Crystal & Symmetry & Case & Theory & Remark & Result & experiment \\
\hline
MgMn$_2$SnO$_6$ (magnesium manganese tin oxide) & R3 & - & AK13 & - & largest spin moment on one atom 4.411 μB & - \\
VNCl$_4$ & P-1 & point defect O$_{N}$, 1 out of 6 & rVV10 & doubtful: differences from other cells or methods may come from unequal k-meshes, smearings or other settings & largest spin moment on one atom 0.750 μB & - \\
K$_2$Cu$_3$Ge$_5$O$_{14}$ & P-1 & - & TM & - & largest spin moment on one atom 0.644 μB & - \\
ScVP2O8 & C2/m & - & vdW-DF2 & - & largest spin moment on one atom 1.807 μB & - \\
β-RbCrCl3 & C2/m & - & SOGGA & not the ground state & largest spin moment on one atom 3.632 μB & - \\
K$_2$CuVS$_4$ (potassium copper vanadium sulfide) & Fddd & (100) facet, 4.0 Å thin film & r2SCAN+rVV10 & - & largest spin moment on one atom 2.283 μB & - \\
Bi$_{12}$S$_{23}$I & Cm & - & r2SCAN+D4 & - & largest spin moment on one atom 0.377 μB & - \\
Rb$_2$Co$_2$NiS$_4$ (rubidium cobalt nickel sulfide) & Fmmm & (110) facet, 4.9 Å thin film & DFT (PBEsol) & - & largest spin moment on one atom 1.643 μB & - \\
CsInVCl6 & P312 & (11-20) surface, 6.5 Å film & DFT (PBEsol) & not the ground state & largest spin moment on one atom 2.287 μB & - \\
ordered Ba$_{0.5}$Sr$_{0.5}$MnF$_6$ & R-3m & - & RS-DDH & - & largest spin moment on one atom 2.689 μB & - \\
MnGa$_2$S$_2$Se$_2$ & C2 & - & DFT (PBEsol) & - & largest spin moment on one atom 4.106 μB & - \\
Ba2LaRuO6 & R-3 & - & DFT (LDA) & not the ground state; doubtful: the moment doesn't fit the electron count, so bands are partly filled on this k-mesh & largest spin moment on one atom 1.831 μB & Ba2LaRuO6 (P-1): ordered moment = 1.96 μB (powder, for Ru, neutron diffraction) \\
(100) paramontroseite VO$_2$ surface & Pnma & 4.6 Å thin film & hybrid DFT (HSE06) & - & largest spin moment on one atom 0.855 μB & - \\
MnPtSe$_4$ (manganese platinum selenide) & C2/m & - & PBEsol+SOC & not the ground state & largest spin moment on one atom 3.057 μB; largest orbital moment on one atom, in size 0.023 μB & - \\
Nb$_6$Mn$_3$O$_{11}$ (niobium manganese oxide) & P-3m1 & - & DFT (r2SCAN) & not the ground state & largest spin moment on one atom 4.353 μB & - \\
KMnCl$_3$ (potassium manganese chloride) & P-1 & - & DFT (LDA) & - & largest spin moment on one atom 4.695 μB & KMnCl3 (β, Pnma): ordered moment = 3.78 μB (for Mn, spiral magnetic structure) \\
SnSi$_2$N$_4$ & Pm & point defect Cr$_{Si}$ (site 3 of 4), 1 out of 8 & DFT (r2SCAN) & doubtful: two programs disagree under PBEsol & largest spin moment on one atom 1.846 μB & - \\
Rb$_3$CrH$_6$ (rubidium chromium hydride) & Fm-3m & (110) facet, 12.3 Å thin film & DFT (r2SCAN) & - & largest spin moment on one atom 2.346 μB & - \\
ordered K$_{0.5}$Na$_{0.5}$MgP & P4mm & neutral point defect V$_{P}$ (site 2 of 2), supercell of 24 atoms & HLE17 & - & largest spin moment on one atom 0.052 μB & - \\
La2NiRuO6 & P2_1/c & - & r2SCAN+rVV10 & - & largest spin moment on one atom 1.660 μB & - \\
Ba2TiRuO6 & Cmmm & - & HSEsol & - & largest spin moment on one atom 1.118 μB & - \\
NiAlS$_2$ (nickel aluminum sulfide) & I-42d & (110) facet, 7.3 Å thin film & DFT (r2SCAN) & - & largest spin moment on one atom 0.999 μB & - \\
(11-20) V$_3$PO$_7$ surface & R3m & 4.0 Å thin film & hybrid DFT (HSE06) & - & largest spin moment on one atom 1.949 μB & - \\
YbCr2Si2 & I4/mmm & (100) surface, 3.7 Å film & mBEEF & doubtful: the result may owe much to the strain of another method's geometry; 4f moments left out & largest spin moment on one atom 0.771 μB & - \\
monoclinic Ca1 Cl6 Mn1 & C2, monoclinic & free-standing 2D crystal, 1-layer slab & DFT (r2SCAN) & - & largest spin moment on one atom 2.998 μB & - \\
BaCoSe$_2$O$_8$ & C2/m & - & hybrid DFT (HSE06) & - & largest spin moment on one atom 2.738 μB; median energy of the optical transitions 13.46 eV & - \\
RuScSr$_2$O$_6$ & #148 & F$_{\mathrm{O}}$ center, site fraction 1/18 & DFT (r2SCAN) & not the ground state & largest spin moment on one atom 1.635 μB & - \\
Cs2TlVF6 & - & (110) film, about 13 Å thick, with Cl for the outermost F & DFT (PBEsol) & - & largest spin moment on one atom 1.655 μB & - \\
VSn$_2$PtSe$_8$ (vanadium tin platinum selenide) & P2/m & point defect N$_{Se}$ (next to 1 Pt and 2 Sn), 1 out of 16 & HSE06+D3(BJ) & - & largest spin moment on one atom 1.845 μB & - \\
BaSr$_2$AlO$_4$F & I4/mcm & point defect Bi$_{Sr}$, 1 out of 8 & hybrid DFT (HSE06) & doubtful & largest spin moment on one atom 0.205 μB & - \\
VSiO3 & - & (001) film, about 10 Å thick (on the ordered crystal's own axes) & DFT (r2SCAN) & not the ground state & largest spin moment on one atom 2.363 μB & - \\
NaGdSe$_2$ (sodium gadolinium selenide) & R-3m & - & DFT (r2SCAN) & - & largest spin moment on one atom 7.020 μB & - \\